Computed values

HSE06 gives NbScP₂ in R3m, No. 160 a theoretical band gap of 0.00 eV. LDA gives gamma′-GaSe (under biaxial strain of -1.5% in the (0001) plane) a theoretical band gap of 1.02 eV. Experimentally, unstrained GaSe (ε) has a band gap of 2.0 eV (298 K, direct). WC predicts that Au₅Nb in P2/m, No. 10 has a theoretical band gap of 0.00 eV. optB88-vdW predicts that Cs2Rb3KAt6 in Cm has a theoretical band gap of 2.99 eV. r2SCAN gives ScMgRbCl₆ in P312, No. 149 a theoretical band gap of 4.58 eV. M05-2X gives β-Ge3N4 in P63/m (-1% biaxial strain in the (10-10) plane) a theoretical band gap of 7.22 eV. TASK predicts that AlScYN₃ in P3m1, No. 156 (+2.4% axial strain in the [11̄00] direction) has a theoretical band gap of 1.17 eV. HSE06 gives Cd₈S₆TeSe in Pm, No. 6 (in the Hg₈S₆TeSe lattice) a theoretical band gap of 1.83 eV. HSE06 predicts that Cr₃N in P6₃22, No. 182 ((0001)-plane biaxial strain: -4.5%, cell clamped out of plane) has a theoretical band gap of 0.00 eV. r2SCAN gives SrGe₄O₉ in C2, No. 5 a theoretical band gap of 3.85 eV. HSE06 gives In₂AuNi in R3m, No. 160 a theoretical band gap of 0.00 eV. HSE06 gives Al₂CO in P4̄m2, No. 115 a theoretical band gap of 1.94 eV. r2SCAN gives Mg₂SrBa₂P₄ in C2/m, No. 12 a theoretical band gap of 0.41 eV. HSE06+D3 gives TiP₂O₆F₂ in P3̄m1, No. 164 a theoretical band gap of 4.13 eV. LDA predicts that B2 CoSi (shear strain of +2.25% between the [001] and [110] directions) has a theoretical band gap of 0.00 eV. HSE06 predicts that InKC₂O₆ in R3̄, No. 148 (under biaxial strain of +1.6% in the (0001) plane) has a theoretical band gap of 5.31 eV. HSE06 gives SnSr₂O₄ in Cmce, No. 64 a theoretical band gap of 4.67 eV. Experimentally, SnSr2O4 (Cmce) has an optical gap of 4.6 eV (roughly, at an unstated temperature, by optical absorption). HSE06 gives KRbTeSe in P3m1, No. 156 a theoretical band gap of 1.33 eV. LDA predicts that Zr2InN in P63/mmc has a theoretical band gap of 0.00 eV. HISS gives Sr2Zn3Al in P-6m2 a theoretical band gap of 0.00 eV. optB88-vdW predicts that 2H-InAs has a theoretical band gap of 0.00 eV. When InAs (wurtzite, P63mc) is measured, the band gap is 0.48 eV (nanostructure, 10 K, polarized photocurrent spectroscopy). HSE06 gives InMoHf₂ in P4/mmm, No. 123 (at a pressure of 2 GPa) a theoretical band gap of 0.00 eV. HSE06 gives TaAlCo4 in F-43m a theoretical band gap of 0.00 eV. HSE12s gives beta-Sn in I4₁/amd, No. 141 (-1.2% axial strain in the [100] direction) a theoretical band gap of 0.00 eV. Experimentally, unstrained Sn (I41/amd) has a band gap of 0 eV (a metal, no gap). vdW-DF gives Mg₂LaSi₂ in I4/mmm, No. 139 a theoretical band gap of 0.00 eV. DD-r²SCANH predicts that ordered Mg₀.₅Zn₀.₅Te in R3m, No. 160 has a theoretical band gap of 2.63 eV. DSH predicts that SnLi₂GeSe₂S₂ in Fmm2, No. 42 has a theoretical band gap of 2.45 eV. HSE06 gives CuAuIn4 in P4/mmm a theoretical band gap of 0.00 eV. LAK predicts that Al5PSb4 in I-4 (+1.2% biaxial strain in the (001) plane) has a theoretical band gap of 1.70 eV. r²SCAN+SOC predicts that ScYCa₄Te₆ in C2/m, No. 12 has a theoretical band gap of 0.00 eV. TPSSh predicts that GaAsSe₄ in P4̄2c, No. 112 has a theoretical band gap of 1.99 eV. PBE0 gives Mg₃BaSe₄ in P6₃/mmc, No. 194 a theoretical band gap of 3.10 eV.